Computed values

GGA-PBEsol gives BiO6Pb2V in #123 (under 12 GPa) (remark: not the ground state) a length of lattice vector a of 4.028 Å, a c-axis lattice parameter of 7.941 Å, a ρ_calc of 9.930 g/cm^3, a mean distance to the closest neighbouring atom of 2.079 Å, a smallest first-neighbour distance of vanadium of 1.805 Å and a largest V–ligand distance in the first coordination shell of 1.805 Å.
GGA-PBE gives Ni5Pd3 in #139 a length of lattice vector a of 5.298 Å, a c-axis lattice parameter of 7.251 Å, a ρ_calc of 9.997 g/cm^3, a mean distance to the closest neighbouring atom of 2.607 Å, a smallest first-neighbour distance of palladium of 2.607 Å and a largest Pd–ligand distance in the first coordination shell of 2.649 Å.
r2SCAN+rVV10 gives AlB3N4 in #44 (under 1 GPa) a length of lattice vector a of 2.630 Å, a lattice parameter b of 12.47 Å, a c-axis lattice parameter of 4.689 Å, a ρ_calc of 2.494 g/cm^3, a mean distance to the closest neighbouring atom of 1.494 Å and a smallest first-neighbour distance of nitrogen of 1.362 Å.
GGA-PBE gives an isolated sheet of MoReS8V2 (in-plane uniaxial ε = +3%, ⊥ shortest lattice translation) a length of lattice vector a of 6.284 Å, a lattice parameter b of 11.33 Å, a mean distance to the closest neighbouring atom of 2.369 Å, a thickness between the outermost atoms of 3.024 Å, a smallest first-neighbour distance of sulfur of 2.347 Å and a largest S–ligand distance in the first coordination shell of 2.420 Å.
GGA-PBE predicts that β-FeB in Pnma has a length of lattice vector a of 5.413 Å, a lattice parameter b of 2.945 Å, a c-axis lattice parameter of 3.995 Å, a ρ_calc of 6.952 g/cm^3, a mean distance to the closest neighbouring atom of 1.965 Å and a smallest first-neighbour distance of boron of 1.792 Å. In experiments on it, a = 5.51, b = 2.95, c = 4.06 Å (powder, room-temperature XRD, on the paper's own axes) and the density is 6.75 g/cm³.
PBE+U gives Eu13Mn4Hg7 in R3m a length of lattice vector a of 11.06 Å and a c-axis lattice parameter of 22.35 Å.
r2SCAN meta-GGA gives Al3As2Ga3N4 in #25 (+2% uniaxial strain parallel to [010]) a length of lattice vector a of 3.407 Å, a lattice parameter b of 3.533 Å, a c-axis lattice parameter of 14.21 Å, a ρ_calc of 4.816 g/cm^3, a mean distance to the closest neighbouring atom of 2.034 Å and a smallest first-neighbour distance of arsenic of 2.346 Å.
GGA-PBEsol predicts that BiFe2LaO6 in #155 (NSP calculation) has a length of lattice vector a of 5.412 Å, a c-axis lattice parameter of 12.76 Å, a ρ_calc of 8.551 g/cm^3 and a mean distance to the closest neighbouring atom of 2.007 Å.
DFT-LDA gives Au3Sn in #187 a length of lattice vector a of 2.995 Å, a c-axis lattice parameter of 9.420 Å, a ρ_calc of 16.10 g/cm^3 and a mean distance to the closest neighbouring atom of 2.875 Å.
GGA-PBE gives C2Hf3N2Nb in #8 (-3% uniaxial strain parallel to [001]) a length of lattice vector a of 10.78 Å, a lattice parameter b of 3.241 Å, a c-axis lattice parameter of 5.411 Å, a ρ_calc of 12.11 g/cm^3, a mean distance to the closest neighbouring atom of 2.227 Å and a smallest first-neighbour distance of niobium of 2.183 Å.
GGA-PBE predicts that GeSi4 in C2/m (+3% uniaxial strain along [010]) has a length of lattice vector a of 12.90 Å, a lattice parameter b of 4.025 Å, a c-axis lattice parameter of 9.510 Å, a ρ_calc of 2.873 g/cm^3, a mean distance to the closest neighbouring atom of 2.379 Å and a smallest first-neighbour distance of silicon of 2.367 Å.
GGA-PBE predicts that BaBi12Cr4 in #71 has a length of lattice vector a of 10.04 Å, a lattice parameter b of 10.04 Å and a c-axis lattice parameter of 10.06 Å.
GGA-PBEsol predicts that AsNaTe2 in #127 (under 1.5 GPa) has a length of lattice vector a of 7.135 Å, a c-axis lattice parameter of 3.856 Å, a ρ_calc of 5.974 g/cm^3, a mean distance to the closest neighbouring atom of 2.949 Å, a smallest first-neighbour distance of arsenic of 2.865 Å and a largest As–ligand distance in the first coordination shell of 2.865 Å.
GGA-PBEsol gives InAl4P2As3 in R3m a length of lattice vector a of 4.009 Å, a c-axis lattice parameter of 49.29 Å, a ρ_calc of 3.700 g/cm^3, a mean distance to the closest neighbouring atom of 2.435 Å, a smallest first-neighbour distance of phosphorus of 2.373 Å and a largest P–ligand distance in the first coordination shell of 2.543 Å.
PBE+D3(BJ) predicts that Al2BiO8P in #16 has a length of lattice vector a of 4.823 Å, a lattice parameter b of 5.571 Å, a c-axis lattice parameter of 6.917 Å, a ρ_calc of 3.770 g/cm^3 and a mean distance to the closest neighbouring atom of 1.736 Å.
GGA-PBEsol predicts that Al6GaInN8 in #6 (+2.4% uniaxial strain parallel to [010]) has a length of lattice vector a of 5.456 Å, a lattice parameter b of 3.241 Å, a c-axis lattice parameter of 10.20 Å, a ρ_calc of 4.220 g/cm^3, a mean distance to the closest neighbouring atom of 1.911 Å and a smallest first-neighbour distance of nitrogen of 1.840 Å.
GGA-PBEsol predicts that N4TaTi2W in #156 ((0001) biaxial strain, ε = -1.5%) has a length of lattice vector a of 2.834 Å, a c-axis lattice parameter of 11.16 Å, a ρ_calc of 11.05 g/cm^3, a mean distance to the closest neighbouring atom of 2.124 Å, a smallest first-neighbour distance of nitrogen of 2.100 Å and a largest N–ligand distance in the first coordination shell of 2.223 Å.
GGA-PBE gives α-NaS ((0001) biaxial strain, ε = +2%) a length of lattice vector a of 7.824 Å, a c-axis lattice parameter of 5.351 Å, a ρ_calc of 1.933 g/cm^3, a mean distance to the closest neighbouring atom of 2.545 Å, a smallest first-neighbour distance of sodium of 2.903 Å and a largest Na–ligand distance in the first coordination shell of 2.991 Å. Experimentally, unstrained NaS (α, Na2O2 type, P-62m) has a density of 2.01 g/cm³. Experimentally, unstrained NaS (P-62m) has a = 7.629, c = 5.394 Å (X-ray rotation and powder photographs).
DFT-LDA gives Ge2O8SiSn in #12 a length of lattice vector a of 8.699 Å, a lattice parameter b of 5.823 Å, a c-axis lattice parameter of 4.439 Å, a ρ_calc of 6.205 g/cm^3, a mean distance to the closest neighbouring atom of 1.829 Å and a lattice angle β of the conventional cell of 90.97 °.
GGA-PBEsol gives O4TiZr in #119 a length of lattice vector a of 3.880 Å, a c-axis lattice parameter of 10.13 Å, a ρ_calc of 4.421 g/cm^3, a mean distance to the closest neighbouring atom of 1.976 Å, a smallest first-neighbour distance of titanium of 1.961 Å and a largest Ti–ligand distance in the first coordination shell of 1.974 Å. Experimentally, O4TiZr (orthorhombic, Pbcn) has a density of 5.15 g/cm³ (theoretical density from unit cell).
GGA-PBE gives NbO4W in #65 (+0.75% uniaxial strain parallel to [001]) a length of lattice vector a of 7.024 Å, a lattice parameter b of 7.086 Å, a c-axis lattice parameter of 2.819 Å, a ρ_calc of 8.065 g/cm^3, a mean distance to the closest neighbouring atom of 2.010 Å and a smallest first-neighbour distance of tungsten of 1.973 Å.
GGA-PBE gives PtSiCSn in P3m1 (at 3 GPa) a length of lattice vector a of 3.275 Å, a c-axis lattice parameter of 13.99 Å, a ρ_calc of 9.040 g/cm^3, a mean distance to the closest neighbouring atom of 2.142 Å, a smallest first-neighbour distance of tin of 2.104 Å and a largest Sn–ligand distance in the first coordination shell of 2.741 Å.
GGA-PBEsol predicts that AlIn4Sb5 in #44 (under 2 GPa) has a length of lattice vector a of 4.513 Å, a lattice parameter b of 22.48 Å, a c-axis lattice parameter of 6.336 Å, a ρ_calc of 5.656 g/cm^3, a mean distance to the closest neighbouring atom of 2.724 Å and a smallest first-neighbour distance of indium of 2.775 Å.
r2SCAN meta-GGA gives HfAg5Sn2 in Pmm2 (+1% biaxial strain in the (100) plane) a length of lattice vector a of 4.663 Å, a lattice parameter b of 5.950 Å, a c-axis lattice parameter of 5.668 Å, a ρ_calc of 10.09 g/cm^3, a mean distance to the closest neighbouring atom of 2.916 Å and a smallest first-neighbour distance of hafnium of 2.947 Å.